Cu2TlAlSe2S2 (P1) by r2SCAN -> highest zone-center phonon frequency of the computed cell 411.7 cm^-1, mixing enthalpy with respect to I-4 Cu2TlAlSe4 and I-4 Cu2TlAlS4 2.093 meV atom⁻¹
B2Al2PAs3 (Cm) by r²SCAN+D3(BJ) (remark: without LO-TO splitting) -> top zone-centre optical mode 666 cm^-1
Cd5MgS4Te2 (P3m1) by HSE06 -> cell volume per atom 28.1 Å³ per atom
GaAl2N3 (P3m1), (0001) plane strained biaxially by +1% by HSE06 -> calculated lowest direct band-gap energy E_dir 4.257 eV; vs experiment: GaAl2N3 (alloy, P63mc): band gap = 4.87 eV (film, optical transmittance and reflectance)
AgZn2 (P-3m1) by PET-OMat-S (machine-learned potential) -> formation energy -0.02 eV per atom
CO2 (R-3c) by HSE06+D3(BJ) -> calculated VBM–CBM gap 8.42 eV
In2GaAlP4 (R3m) by PET-OMAD-S+D3(BJ) (machine-learned potential) -> orientation-averaged phonon thermal conductivity at 300 K 28.37 W m-1 K-1, 300 K lattice thermal conductivity (LTC) transverse to the c axis 32.49 W m-1 K-1, average lattice thermal conductivity of the isotopically pure crystal at 300 K 28.68 W m-1 K-1
Cs2KMoBrF5 (I4mm) by HSE06 -> frequency of the lowest Γ-point optical mode (negative values denote imaginary frequencies) 49.53 cm^-1